Computed values

crystal & symmetry & system & method & result & measured \\
\hline
Fe$_2$BSb & No. 4 & - & PBE & theoretical energy gap 0.00 eV & - \\
Sn$_2$Zn$_3$Ag$_3$ & No. 25 & - & PET-OMat-S (machine-learned potential) & atomic volume 19.6 Å³/atom & - \\
NbN & Fm-3m & - & PBE & density of electronic states g(E) within roughly 0.2 eV on either side of the Fermi level 0.464 states/eV per atom; avg. Fermi velocity v$_F$ 8.360 10⁵ m/s; Voigt–Reuss–Hill shear modulus 131.5 GPa; VRH-averaged elastic modulus E 345.4 GPa; relative energy E$_{rel}$ vs. the WC-type polymorph 173.9 meV atom⁻¹; ν$_{VRH}$ 0.314 & shear modulus 165 GPa (Voigt average of elastic constants measured by neutron scattering), Young's modulus 400 GPa (sound velocity), Poisson's ratio 0.26 (sound velocity) \\
NbRuBa$_2$O$_6$ & No. 123 & uniaxially strained by +3% along [110], zero transverse strain & WC & net magnetic moment μ 0.11 μB/atom & - \\
chalcopyrite copper aluminum disulfide & - & - & PBEsol & ΔE$_f$ -0.84 eV atom⁻¹ & - \\
PdMgO$_2$ & No. 166 & - & PBEsol & min. optical phonon freq. at Γ (imag. as negative) -142.1 cm⁻¹ & - \\
ordered In$_{0.5}$Ga$_{0.5}$Se & No. 186 & - & PBE+D3(BJ) & C$_{13}$ 11.20 GPa; C$_{33}$ 38.89 GPa; C$_{44}$ 9.18 GPa; ν$_{VRH}$ 0.261 & - \\
ZrCe$_2$O$_6$ & No. 164 & +1.6% equibiaxial strain in (0001) & PBE & atomic volume 13.0 Å³/atom & - \\